DFT results

Measurements on NiSi (Pnma) find a volume of 12.10 Å³/atom (diffraction).
Task: estimate the PET-OMat-S (machine-learned potential) result for MnP-type NiSi in Pnma (remark: doubtful: it relaxed to a cell whose proportions differ from the given one's by over 8%).
Answer: volume per atom 12.1 Å³/atom

Q: What does revPBE+D3(BJ) give for a (110)-oriented AgSe surface in F$\bar{4}$3m (6.3-Å-thick slab)?
A: The density of electronic states g(E) within roughly 0.2 eV on either side of the Fermi level is 1.402 states/eV per atom.

When GeSe (Pnma) is measured, the electron affinity is 4.27 eV (ionisation energy less the band gap).
Q: What does HSE06@PBE give for a sheet of alpha-GeSe (number of layers: 1)?
A: The E$_{vac}$ − E$_{CBM}$ is 3.24 eV.

Q: What does DFT-PBEsol give for the (010) surface of MgCdZn2O4 in Amm2 (7.9 Å film)?
A: The E$_{vac}$ − E$_{CBM}$ is 5.57 eV.

Q: What does DFT-r2SCAN give for a (010)-oriented Al$_2$InGa$_3$Sb$_6$ surface in Cm (6.6-Å-thick slab)?
A: The calculated band gap is 0.27 eV.

Task: estimate the DFT-PBEsol result for the neutral point defect C$_{\mathrm{i}}$ in TiNbB$_4$ in P6/mmm (24-atom supercell, elemental reference states).
Answer: formation enthalpy 5.88 eV

Task: estimate the PBE0@PBE result for the (010) surface of Ga3PAsSb in Cm (8.1 Å film).
Answer: VBM depth below vacuum 5.63 eV

Q: What does DFT-PBEsol give for a (110)-oriented NbP surface in I4$_1$md (7.0-Å-thick slab)?
A: The γ$_{surf}$ is 2.51 J/m².

Q: What does AM05 give for a (11$\bar{2}$0)-oriented CdSiCS surface in P3m1 (10.0-Å-thick slab) (remark: doubtful: it includes the strain energy of another functional's geometry)?
A: The γ$_{surf}$ is 0.43 J/m².

Task: estimate the DFT-PBE result for a (001) film of Au (about 10 Å thick, with iron in place of the outermost gold).
Answer: avg. NN distance r$_{NN}$ 2.744 Å, out-of-plane distance between the outermost atoms 7.718 Å and nearest-neighbour separation between a substitutional atom and the host film 2.696 Å

Q: What does DFT-PBEsol give for the (111) surface of vacancy-ordered double perovskite Cs2PbCl6 in Fm-3m (18.8 Å film) (remark: doubtful: it includes the strain energy of another functional's geometry)?
A: The γ$_{surf}$ is 0.06 J/m².

Task: estimate the DFT-PBE result for Mg$_4$Ti$_2$SiGeO$_{12}$ in R3 (remark: doubtful: the cell and its end members may not have kept one structure).
Answer: formation energy referenced to the R3 phases of Mg$_2$TiGeO$_6$ and Mg$_2$TiSiO$_6$ 3.513 meV/atom

Experiment gives bulk As2Se3 (phase not stated) a smallest direct gap of 2.2 eV (single crystal, optical absorption and photoconduction).
Q: What does DFT-HSE06 give for a sheet of As2Se3 in C2/m (2 layers)?
A: The calculated minimum direct band gap is 1.246 eV.

Q: What does DFT-PBE give for a (100)-oriented D0a TaNi$_3$ surface (8.5-Å-thick slab)?
A: The avg. NN distance r$_{NN}$ is 2.509 Å, the slab thickness d between the centres of the outermost atoms is 6.378 Å and the shortest interatomic distance is 2.459 Å.

Task: estimate the PBE+D3(BJ) result for Ga$_8$Te$_2$Se$_3$S$_3$ in P3m1.
Answer: volume per atom 24.7 Å³/atom

Task: estimate the DFT-HSE06 result for a sheet of GeTiO$_3$ in R$\bar{3}$ (number of layers: 1).
Answer: E$_{vac}$ − E$_{CBM}$ 3.62 eV

Q: What does revPBE give for Li2NbBiO6 in R-3?
A: The calculated largest eigenvalue gap in the neighborhood of the Fermi level is 1.296 eV and the calculated electronic gap between occupied and empty levels is 1.296 eV.

Task: estimate the PBE+D3(BJ) result for the point defect Zn$_{\mathrm{In}}$ (next to 1 In and 3 S) in In$_2$SeS in P$\bar{6}$m2 (x_Zn = 25%).
Answer: calculated largest eigenvalue gap in the neighborhood of the Fermi level 0.479 eV and calculated electronic gap between occupied and empty levels 0.000 eV

Q: What does DFT (LDA) give for Zr2VN3 in P-3m1 (remark: doubtful)?
A: The density of electronic states g(E) within roughly 0.4 eV on either side of the Fermi level is 0.532 states/eV per atom.

Task: estimate the DFT (LDA) result for the point defect B$_{\mathrm{Si}}$ (site 2 of 5) in CSi$_5$ in P3m1 (substituted fraction x = 1/20) (remark: doubtful: it includes the strain energy of another functional's geometry).
Answer: energy of substitution -0.68 eV

Task: estimate the PET-OMat-S (machine-learned potential) result for the (001) surface of YCrO3 in Pnma (7.8 Å film) (remark: not the ground state).
Answer: γ$_{surf}$ 1.55 J/m²

Task: estimate the PBE+D3(BJ) result for a (110)-oriented LaSO surface in Cmce (5.4-Å-thick slab).
Answer: E$_{vac}$ − E$_{CBM}$ 1.96 eV

Q: What does DFT-PBEsol give for a (010)-oriented SnGeSeTe surface in Cm (6.3-Å-thick slab)?
A: The E$_{vac}$ − E$_{CBM}$ is 4.18 eV.

In experiments on SnS (Pnma), the ionisation energy is 4.71 eV (single crystal, 300 K, XPS).
Q: What does DFT-PBE give for a (110)-oriented alpha-SnS surface (9.5-Å-thick slab)?
A: The VBM depth below vacuum is 5.16 eV.